First-principles data

| Compound | Space group | System | Theory | V/N [Å³ per atom] | measured |
|---|---|---|---|---|---|
| Sr2FeOsO6 | P-1 | - | PBE+U | 13 | - |
| SrHgCd | P63/mmc | - | r2SCAN meta-GGA | 29 | - |
| RbCr2OF5 | I41md | - | r2SCAN+U | 15 | - |
| KCuV2O6 | C2/c | - | r2SCAN meta-GGA | 14 | - |
| Nb3Zn | Pm-3n | - | r2SCAN meta-GGA | 17 | - |
| TaBi | P-3m1 | - | DFT (PBE) | 29 | - |
| BiCrF8 | C2/c | - | r2SCAN+U | 18 | - |
| Lu3Hf4Nb3O20 | P-1 | - | r2SCANh | 11 | - |
| ScSeBr | P3m1 | - | r2SCAN+rVV10 | 27 | - |
| GdPt2Sn | P63/mmc | - | r2SCAN+rVV10 | 20 | volume 20.15 Å³/atom (diffraction) |
| PrDyRh2 | Fm-3m | - | DFT (PBE) | 22 | - |
| Mg3WN4 | I4/mmm | - | HSE06 hybrid DFT | 10 | - |
| CsSnBSe3 | Cc | - | r2SCAN+rVV10 | 30 | - |
| BC2N | Amm2 | - | DFT (PBE) | 11 | - |
| ScPdAgSi2 | I-4m2 | no spin | r2SCAN meta-GGA | 17 | - |
| NiGeSe | P213 | - | DFT (PBE) | 17 | - |
| Si2I2Br3 | P-1 | - | r2SCAN+D4 | 38 | - |
| TiH2(BH4) | Pban | - | DFT (PBE) | 6 | - |
| CaO6 | Ccce | - | r2SCAN meta-GGA | 12 | - |
| RbSb2O5F | I-4m2 | - | r2SCAN+rVV10 | 15 | - |
| Cs3CoO3Br | P-1 | - | r2SCAN+U | 27 | - |
| trilithium bismuthide | P63/mmc | - | DFT (PBE) | 21 | - |
| BaLa2CoO5 | I4/mcm | - | r2SCAN meta-GGA | 15 | - |
| RbAuSeS | Cmmm | - | r2SCAN+rVV10 | 27 | - |